Calculated properties

PET-MAD-S 1.6 (machine-learned potential) predicts that arsenopyrite-type RhSb<sub>2</sub> (+2.4% [100] uniaxial strain) has a volume of 22.5 Å³/atom. Experiment gives unstrained RhSb2 (P21/c) a volume of 21.58 Å³/atom (diffraction).
MACE-MPA-0 (machine-learned potential) gives Cd<sub>5</sub>HgS<sub>4</sub>Te<sub>2</sub> (P3m1) a volume of 29.7 Å³/atom.
rev-vdW-DF2 predicts that MoSeTe (Cm) has a volume of 23.0 Å³/atom.
DFT (PBEsol) predicts that SiTe<sub>2</sub> (Pa-3) (+0.8% [111] uniaxial strain) has a volume of 25.3 Å³/atom.
DFT (r2SCAN) gives PbY<sub>2</sub> (P4/nmm) a volume of 29.8 Å³/atom.
HSEsol predicts that Al<sub>4</sub>Fe<sub>7</sub>Sn (P-3m1) (remark: doubtful) has a volume of 13.3 Å³/atom.
hybrid DFT (HSE06) predicts that Fe<sub>2</sub>Ir<sub>5</sub>Si (Pbam) (remark: not the ground state) has a volume of 13.6 Å³/atom.
DFT (r2SCAN) predicts that mitrofanovite Pt3Te4 (R-3m) has a volume of 24.4 Å³/atom. As measured, it has a volume of 23.21 Å³/atom (diffraction).
optPBE-vdW predicts that Pt<sub>2</sub>S<sub>8</sub>SnV (P3m1) has a volume of 20.7 Å³/atom.
optB88-vdW gives Ta<sub>7</sub>V (R-3m) a volume of 17.6 Å³/atom.
rigid-ion Morse (force field) gives Al<sub>2</sub>MnO<sub>6</sub>Ti (R3) (remark: not the ground state) a volume of 9.7 Å³/atom.
r2SCAN+rVV10 gives Fe<sub>2</sub>Rh<sub>5</sub>Si (Pbam) a volume of 13.2 Å³/atom.
hybrid DFT (HSE06) gives Al<sub>4</sub>As<sub>3</sub>Sb (R3m) (-1% [0001] uniaxial strain) a volume of 24.3 Å³/atom.
DFT (PBEsol) gives PtSTe (F-43m) a volume of 24.7 Å³/atom.
DFT (r2SCAN) predicts that L10 PtV has a volume of 14.0 Å³/atom. In the lab, it shows a volume of 14.08 Å³/atom (diffraction).
DFT (r2SCAN) gives MgBeSnPbP4 (I-4) a volume of 22.9 Å³/atom.